First-principles data

Ru(0001)-supported Pt3In overlayer (applied strain −1%, 160 °C, 10000 Pa)
functional: VASP (RPBE)
remark: counted from water less hydrogen
energy of adsorbed O: 1.93 eV

Cu deposited on Cu(100) at 355 K at a rate of 0.3 ML/s
functional: PBE
terrace barrier: 0.553 eV

orthorhombic Ag1 Au1 I2 (Ibam, orthorhombic)
functional: r²SCAN+rVV10
volume: 31.5 Å³/atom

−1.2% strained Pt/Rh/Ru(0001)
functional: VASP (RPBE)
d-band centre: -2.32 eV
lowest exchange energy with the second layer: 0.40 eV
height of OH above the scaling line: 0.27 eV
overpotential of oxygen reduction: 0.452 V
overpotential of hydrogen evolution: 0.08 V

Th2GeSi3 (Imm2)
functional: r²SCAN+rVV10
net moment: 0.00 μB/atom

tetragonal Br1 Se2 Tl5 (I4/mcm, tetragonal)
functional: r²SCAN+rVV10
volume: 30.0 Å³/atom

β-PbO (Pbcm)
functional: HSE06+D3
net moment: 0.00 μB/atom

monoclinic Cs2 Si1 Te3 (C2/m, monoclinic)
functional: HSE06
calculated least direct gap: 1.95 eV

(1 1 4)-oriented tetragonal Al3 Ge1 La1 surface (I4mm, tetragonal)
functional: PBE
surface energy: 0.76 J/m2

rock-salt YS (Fm-3m), (100) surface
functional: r²SCAN+rVV10
work function: 2.32 eV

(0 2 1)-oriented orthorhombic Au1 Cu6 Rh1 surface (Cmcm, orthorhombic)
functional: RPBE
adsorption energy of C by RPBE: 2.55 eV

(0 0 1)-oriented tetragonal Ag1 Al1 I4 surface (I-42m, tetragonal)
functional: DD-RSH-CAM, with the vacuum from r²SCAN+rVV10
ionisation energy by DD-RSH-CAM at the most stable face: 7.34 eV
electron affinity by DD-RSH-CAM: 2.42 eV

scheelite-type AgTcO4
functional: r2SCAN
volume: 13.5 Å³/atom
measured: volume 13.84 Å³/atom (100 K, diffraction)

tetragonal Cs2 Cu2 Se4 Ti1 (P4_2/mcm, tetragonal)
functional: r2SCAN
density: 5.05 g/cm³
energy above competing phases: -54 meV/atom
cohesive energy: 3.80 eV/atom

tetragonal Cs2 F5 Ga1 (P4/mmm, tetragonal)
functional: r2SCAN
density: 4.15 g/cm³
energy above competing phases: -5 meV/atom
cohesive energy: 4.13 eV/atom

orthorhombic Ag1 Li3 O2 (Iba2, orthorhombic), neutral Ag vacancy defect, Ag-rich regime
functional: r2SCAN
defect formation energy: 0.47 eV